DFT results

SevenNet-0 (machine-learned potential) run on Ta2O5 in Pmmn, No. 59 finished: volume = 14.2 Å^3/atom; vs experiment: Ta2O5 (Pmmm): volume = 12.73 Å³/atom (diffraction)
r2SCAN run on Sr2MnIn2O6 in I4/mmm finished: net spin moment = 0.00 μB/atom
PBE run on rock-salt KBr in Fm-3m, No. 225 finished: E_form = -1.96 eV per atom; vs experiment: formation enthalpy = -394 kJ/mol (298 K)
PBE run on InAlN2 in Pmc21, No. 26, +1.6% biaxial strain in the (001) plane finished: longest Al–neighbour distance in the first coordination sphere = 1.969 angstrom, ε_⊥ (normal to the (001) plane) = -0.941 %
r2SCAN run on Ti3Nb2Ru5 in P2/m, +1.6% uniaxial strain along [100] finished: longest Ti–neighbour distance in the first coordination sphere = 2.717 angstrom, average transverse strain = -0.489 %
SevenNet-l3i5 (machine-learned potential) run on In2Ga2SeTe3 in Fmm2, No. 42, +3.6% shear strain between [010] and [100] finished: E_strain = 0.186 meV per atom, shear stress = 0.112 GPa
PBE+U run on CoNi2F6 in P42/mnm finished: net spin moment = 0.00 μB/atom
PBEsol run on HfO2 in P42/nmc, No. 137, +0.5% biaxial strain in the (001) plane finished: volume = 10.9 Å^3/atom; vs experiment: unstrained HfO2 (P21/c): volume = 11.53 Å³/atom (diffraction)
PBE run on CoNi3Si8 in Cmmm, No. 65 finished: volume = 13.2 Å^3/atom
RPBE run on TlAlPAs in P3m1, No. 156 (remark: doubtful) finished: modulus of rigidity (Hill average) = 25.77 GPa, E_Hill = 66.21 GPa, elastic stiffness coefficient c11 = 85.73 GPa, elastic stiffness coefficient c12 = 39.79 GPa, elastic stiffness coefficient c13 = 24.72 GPa, elastic stiffness coefficient c33 = 111.1 GPa
PBEsol+SOC run on WMoPtSi3 in Amm2, No. 38, on the lattice of WMoGeSi3 finished: calculated band-gap energy = 0.00 eV
HSE06 run on HfZrSi2O8 in Pm finished: calculated lowest direct bandgap = 6.066 eV
HSE06 run on Fe4O3F5 in Cmcm, No. 63 (remark: not the ground state) finished: maximum spin magnetic moment on a single atom = 3.902 μ_B
PBEsol run on anti-CdI2-type Ti2O, at 4 GPa finished: dilatation ΔV/V = -1.941 %
PBE0@PBE run on Na4PbO4 in P-1, No. 2 finished: calculated lowest direct bandgap = 3.549 eV
PBEsol run on CaMg2As2 in P-3m1, +0.8% biaxial strain in the (0001) plane (remark: without LO-TO splitting) finished: highest-frequency Γ mode without LO–TO splitting = 272 cm^-1
PBE run on Zn2SiO4 phase II, -3% biaxial strain in the (001) plane, other dimensions held finished: average nearest-neighbour interatomic distance = 1.730 angstrom, shortest O–neighbor distance in the first coordination shell = 1.641 angstrom, longest O–neighbour distance in the first coordination sphere = 1.641 angstrom
PBEsol run on Mg3Zn2O5 in Immm finished: volume = 9.5 Å^3/atom
rigid-ion Morse (force field) run on BaSrZrSnO6 in F-43m, No. 216, -1.5% uniaxial strain along [001] finished: E_strain = 2.950 meV per atom, uniaxial stress σ (positive in tension) = -4.552 GPa
rev-vdW-DF2 run on Ta5P6 in P63/mcm, No. 193, +2.25% biaxial strain in the (10-10) plane finished: mean density of states in a window of roughly ±0.4 eV centred on E_F = 0.425 states/eV per atom
PBEsol run on Cu2CdSnO4 in C2/m, No. 12, -3.6% biaxial strain in the (100) plane finished: length of lattice vector a = 11.96 angstrom, cell length b = 3.141 angstrom, unit-cell edge length c = 5.699 angstrom, density = 6.625 g cm⁻³, average nearest-neighbour interatomic distance = 1.910 angstrom, shortest Sn–neighbor distance in the first coordination shell = 2.035 angstrom
r2SCAN+D3(BJ)-ATM run on CaTiO3 in P4mm, No. 99 finished: calculated band-gap energy = 2.60 eV; vs experiment: CaTiO3 (perovskite, Pnma): band gap = 3.5 eV (approximate)
PET-OMAD-S (machine-learned potential) run on Al3PAs2 in P3m1, No. 156, on the lattice of Ga3PAs2 finished: modulus of rigidity (Hill average) = 37.25 GPa, E_Hill = 96.07 GPa, elastic stiffness coefficient c11 = 134.6 GPa, elastic stiffness coefficient c12 = 52.21 GPa, elastic stiffness coefficient c13 = 42.30 GPa, elastic stiffness coefficient c33 = 142.0 GPa
PBEsol+D3 run on MgZnO2 in R-3m, No. 166, +1% uniaxial strain along [11-20] finished: calculated band-gap energy = 2.38 eV; vs experiment: MgZnO2 (alloy, P63mc): band gap = 4.5 eV (film)
PBEsol run on ZrV2IrSi4 in Pm, No. 6 finished: density = 7.245 g cm⁻³, average nearest-neighbour interatomic distance = 2.459 angstrom, length of lattice vector a = 4.836 angstrom, cell length b = 3.781 angstrom, unit-cell edge length c = 6.240 angstrom, β (conventional cell) = 90.94 degrees
PBEsol run on NaReO4 in I41/a, +2.4% biaxial strain in the (001) plane finished: ε_s = 8.4
HSE06 run on ScAlO3 in R32, No. 155, -0.75% biaxial strain in the (10-10) plane (remark: doubtful: the step to a band edge, which was taken from another method's bands, may not hold here) finished: calculated band-gap energy = 6.29 eV
LDA run on In2Al2P3Bi in Pm, No. 6 finished: calculated band-gap energy = 0.00 eV
HSE06@PBE run on α-Si3N4 in P31c, No. 159, -1.5% biaxial strain in the (10-10) plane, other dimensions held finished: calculated band-gap energy = 6.06 eV; vs experiment: unstrained Si3N4 (P31c): optical gap = 5.6 eV (powder, diffuse reflectance edge)
PBEsol run on GaAlSe3 in Cm, No. 8 finished: directional harmonic mean hole mass ⟨1/m_h*⟩⁻¹ = 0.747 m_0
PET-OMat-S+D3(BJ) (machine-learned potential) run on WSSe, sheet finished: wavenumber of the lowest-lying optical phonon at the Brillouin zone centre (negative if imaginary) = 199.1 cm^-1
PET-OMat-S (machine-learned potential) run on TaWN2 in Pmm2, No. 25, +3% biaxial strain in the (100) plane finished: E_strain = 40.46 meV per atom, mean biaxial stress (tension positive) = 19.47 GPa